{"formula": "LiCoAs", "sg": "P4/nmm", "case": "(100) surface, 9.4 Å film", "xc": "PBEsol", "vacuum work function [eV]": 4.26}
{"formula": "PtPdSi4", "sg": "R-3m, rhombohedral", "case": "(11-20)-oriented surface, 6.5 Å film", "xc": "PBE", "vacuum work function [eV]": 4.69}
{"formula": "Au", "sg": "Fm-3m", "case": "(311) surface, 13.8 Å film", "xc": "PBE", "vacuum work function [eV]": 5.03, "experiment": "Au (Fm-3m): work function 5.1 eV (approximate value)"}
{"formula": "TaNi3", "sg": "Pmmn", "case": "(100) surface, 6.3 Å film", "xc": "vdW-DF-cx", "vacuum work function [eV]": 4.52}
{"formula": "CaF2-type CoSi2", "case": "(111)-oriented surface, 9.2 Å film", "xc": "PBEsol", "vacuum work function [eV]": 5.24, "experiment": "CoSi2 (Fm-3m): work function 4.55 eV (polycrystal)"}
{"formula": "Ga2AuBi3", "sg": "P6/mmm, hexagonal", "case": "(11-20)-oriented surface, 8.2 Å film", "xc": "PBEsol", "vacuum work function [eV]": 3.99}
{"formula": "ReSTe", "sg": "F-43m, cubic", "case": "(001)-oriented surface, 10.2 Å film", "xc": "PBE", "vacuum work function [eV]": 4.62}
{"formula": "AlCu", "sg": "R-3m, rhombohedral", "case": "(11-20)-oriented surface, 5.6 Å film", "xc": "LDA", "vacuum work function [eV]": 4.24}
{"formula": "Ga2TeS", "sg": "R3m", "case": "sheet, 4 layers", "xc": "LDA+SOC", "remark": "doubtful", "vacuum work function [eV]": 5.57}
{"formula": "WSiC2", "sg": "P63mc", "case": "(10-10) surface, 8.1 Å film", "xc": "PBE", "vacuum work function [eV]": 4.35}
{"formula": "Zr3Al", "case": "(111) surface slab, about 8 Å thick, with Cd for the outermost Al", "xc": "PBEsol", "vacuum work function [eV]": 4.11}
{"formula": "RuGe", "sg": "Pm-3m", "case": "(110) surface, 8.5 Å film", "xc": "PBEsol", "vacuum work function [eV]": 4.95}
{"formula": "MnP-type NiSi", "case": "(001)-oriented surface, 11.3 Å film", "xc": "LDA", "vacuum work function [eV]": 4.49, "experiment": "NiSi (Pnma): work function 4.82 eV"}
{"formula": "rock-salt ScP", "sg": "Fm-3m, cubic", "case": "(110)-oriented surface, 9.3 Å film", "xc": "r²SCAN", "vacuum work function [eV]": 4.37}
{"formula": "Ru3Ga", "sg": "I4/mmm, tetragonal", "case": "(100)-oriented surface, 7.4 Å film", "xc": "r²SCAN+rVV10", "vacuum work function [eV]": 4.91}
{"formula": "PtNiCuAl2", "sg": "P3m1, trigonal", "case": "(11-20)-oriented surface, 6.1 Å film", "xc": "PBE", "vacuum work function [eV]": 4.61}
{"formula": "ordered Zr0.5Ti0.5Si2", "sg": "Amm2, orthorhombic", "case": "(010)-oriented surface, 3.6 Å film", "xc": "PBE", "vacuum work function [eV]": 4.34}
{"formula": "delafossite CuInO2", "case": "(10-10)-oriented surface, 4.8 Å film", "xc": "PBE", "vacuum work function [eV]": 5.48}
{"formula": "SnS2", "case": "Br substituting for S in a sheet, 1 in 24", "xc": "PBE+D3(BJ)", "vacuum work function [eV]": 5.45}
{"formula": "FeB-type YNi", "case": "(010)-oriented surface, 8.2 Å film", "xc": "r²SCAN", "vacuum work function [eV]": 3.38}
{"formula": "Mg2Zn", "sg": "P-62m, hexagonal", "case": "(10-10)-oriented surface, 4.6 Å film", "xc": "WC", "vacuum work function [eV]": 3.13}
{"formula": "CoCu2", "sg": "I4/mmm, tetragonal", "case": "(001)-oriented surface, 22.0 Å film", "xc": "LDA", "vacuum work function [eV]": 4.99}
{"formula": "CrMo3C2N2", "sg": "P-6m2, hexagonal", "case": "(11-20)-oriented surface, 7.1 Å film", "xc": "PBE", "remark": "doubtful", "vacuum work function [eV]": 4.05}
{"formula": "C40 VSi2", "case": "(0001)-oriented surface, 10.5 Å film", "xc": "r²SCAN", "remark": "doubtful", "vacuum work function [eV]": 4.07, "experiment": "VSi2 (P6422): work function 4.63 eV (photoemission in ultrahigh vacuum)"}
{"formula": "2H-TaS2", "case": "2D sheet, 1 layer", "xc": "vdW-DF-cx", "vacuum work function [eV]": 5.98, "experiment": "TaS2 (P63/mmc): work function 5.6 eV"}
{"formula": "TaMo4", "case": "(0001) surface slab, about 14 Å thick ({111} on the underlying cubic axes), with Nb for the outermost Mo", "xc": "PBEsol", "vacuum work function [eV]": 3.57}
{"formula": "PtPdSi2", "sg": "Pmn21", "case": "(100) surface, 5.3 Å film", "xc": "PBE", "vacuum work function [eV]": 4.60}
{"formula": "Ge2TeSSe2", "case": "neutral Te-on-S antisite in a sheet, 36-atom cell", "xc": "PBE", "vacuum work function [eV]": 5.24}
{"formula": "ordered PtGe0.5Si0.5", "case": "(010) surface slab, about 12 Å thick (on the ordered crystal's own axes), with Pb for the outermost Ge", "xc": "PBE", "vacuum work function [eV]": 4.07}
{"formula": "InBi", "case": "(100) surface slab, about 10 Å thick, with As for the outermost Bi", "xc": "PBEsol", "vacuum work function [eV]": 4.31}
{"formula": "CrSbS3", "sg": "P3m1, trigonal", "case": "2D sheet, 1 layer", "xc": "rev-vdW-DF2", "remark": "doubtful", "vacuum work function [eV]": 5.24}
{"formula": "W2MoSi6", "case": "(001) film, about 10 Å thick ({100} on the underlying tetragonal axes), with Ta for the outermost W", "xc": "r²SCAN", "vacuum work function [eV]": 4.95}